Computed values

According to PBEsol+DMFT, Mn2Pd5Si (Pbam, no. 55) (remark: not the ground state) has a largest lasting moment of a d shell in the paramagnet of 4.108 μB and a largest instantaneous moment of a d shell of 4.178 μB.
According to rVV10, CH7In3O (P-1) has a hole mass (harmonic mean over directions) of 1.195 m_e, a shear modulus (Hill average) of 4.61 GPa, a Young's modulus (Hill average) of 11.78 GPa and a Poisson's ratio (Hill average) of 0.278.
At the r²SCAN level, TiMo7 (Cmmm) (-3% biaxial strain in the (100) plane) shows a volume of 15.1 Å³/atom.
At the HSE level, Au5AgSb (P4/mmm) shows a calculated band gap of 0.00 eV.
According to PET-MAD-S 1.6 (machine-learned potential), Ga2Al4N5As (Cm) has an elastic Debye temperature of 683.5 K.
At the AM05 level, MgGaSiN3 (Cc) (remark: doubtful: it includes the strain energy of another functional's geometry) shows a formation energy of -1.09 eV/atom.
According to GGA-PBEsol, Cu2ZnSiSSe3 (P1, no. 1) has a calculated band gap of 0.84 eV.
According to GGA-PBEsol, Cr3N2 (R-3c, no. 167) has a density of states within about 0.2 eV of the Fermi level of 0.950 states/eV per atom, a shear modulus (Hill average) of 155.5 GPa, a Young's modulus (Hill average) of 403.5 GPa, an elastic constant C11 of 527.8 GPa, an elastic constant C12 of 177.7 GPa and an elastic constant C13 of 264.3 GPa.
According to HSE, ZrSiC2 (Pmc21) has a calculated band gap of 0.60 eV.
According to HSE, Pd3Ni3Ag2AuSn6 (R3, no. 146) has a calculated band gap of 0.00 eV.
At the r²SCAN level, WMn2AlB4 (Pmmm, no. 47) shows a bulk modulus of 232 GPa.
According to WC, Cd2SnZn2Te5 (P1, no. 1) (37% unlike-species pairs, Cm ordering) (remark: doubtful: it includes the strain energy of another functional's geometry) has an energy relative to the Imm2 order of -10.15 meV/atom.
At the r2SCAN+D3(BJ) level, mercurous sulfate (P2/c, no. 13) shows a calculated band gap of 2.32 eV.
At the GGA-PBEsol level, Y8C2BiSb3 (Amm2, no. 38) shows an elastic Debye temperature of 260.6 K.
At the r²SCAN level, MnCo4Ni (P2/m, no. 10) (constrained to the MnCo4Pd lattice) shows a mean distance to the nearest neighbour of 2.510 Å and a mean distance from the Ni site to its 12 nearest neighbours of 2.592 Å.
According to HSE, SrSnCuSe3 (P21/m, no. 11) has a calculated band gap of 0.00 eV.
At the HSE level, TaS (P63/mmc) shows a density of states within about 0.2 eV of the Fermi level of 0.457 states/eV per atom and a mean Fermi velocity of 8.150 10⁵ m/s.
According to LDA, MgZn3O4 (Cm, no. 8) has a hole mass (harmonic mean over directions) of 0.664 m_e.
At the HSE level, Ge4Si5C3 (Pm, no. 6) (external pressure of 8 GPa) shows a volume of 14.9 Å³/atom.
At the WC level, CdMnO3 (I4/mcm, no. 140) (remark: not the ground state) shows a density of states within about 0.2 eV of the Fermi level of 0.086 states/eV per atom, a spin polarisation near the Fermi level of 96.62 % and a largest spin moment on one atom of 2.682 μB.
According to HSE, TiPt7 (P-6m2, no. 187) has a calculated band gap of 0.00 eV.
At the GGA-PBEsol level, silver arsenate (P-43n, no. 218) shows a volume of 14.1 Å³/atom. Experiment gives Ag3AsO4 (P-43n) a volume of 14.31 Å³/atom (diffraction).
According to r²SCAN, HfTi4N5 (I4/mmm) (+2.25% uniaxial strain along [110], other dimensions held) has a density of states within about 0.2 eV of the Fermi level of 0.428 states/eV per atom, an energy relative to the unstrained cell of 8.609 meV/atom and a uniaxial stress, positive in tension of 11.58 GPa.
According to GGA-PBEsol, Ir3Fe3Cu2 (Cmmm, no. 65) has a volume of 12.4 Å³/atom.
At the EAM (force field) level, Ta3Ag (Cmmm) (at 8 GPa) (remark: doubtful: it relaxed to a cell whose proportions differ from the given one's by over 8%) shows a shear modulus (Hill average) of 50.76 GPa, a Young's modulus (Hill average) of 139.2 GPa, a Poisson's ratio (Hill average) of 0.371, a longitudinal speed of sound in a polycrystal of 3.991 km/s, a transverse speed of sound in a polycrystal of 1.806 km/s and an elastic Debye temperature of 234.2 K.
According to r²SCAN, FeIr3 (Pm-3m) has a net magnetic moment of 0.94 μB/atom.
At the r²SCAN level, La3Cu2Sn4 (C2/m, no. 12) (-2% isotropic strain within the (100) plane) shows a lattice constant a of 12.12 Å, a lattice constant b of 4.485 Å, a lattice constant c of 8.825 Å, a density of 7.192 g/cm³, a mean distance to the nearest neighbour of 2.745 Å and a shortest distance from La to its first shell of neighbours of 3.207 Å.
According to GGA-PBEsol, BaSrCaFeO6 (P42/mmc, no. 131) has a lattice constant a of 5.716 Å, a lattice constant c of 8.084 Å, a density of 5.241 g/cm³ and a mean distance to the nearest neighbour of 2.071 Å.
According to PET-MAD-S 1.6 (machine-learned potential), NaAg2AlCl6 (R3, no. 146) (+1.6% isotropic strain within the (10-10) plane) has a volume of 22.9 Å³/atom.
According to AM05, Rb2PtC6N6 (P-31m, no. 162) (constrained to the K2PtC6N6 lattice) has a mean electron effective mass of 3.74 m_e.
According to GGA-PBEsol, In2Rh (I4/mcm, no. 140) has a formation energy of -0.36 eV/atom.
According to GGA-PBEsol, Ca2Pd3AgGa4 (P-4m2) (-0.5% biaxial strain in the (001) plane) has a volume of 18.6 Å³/atom.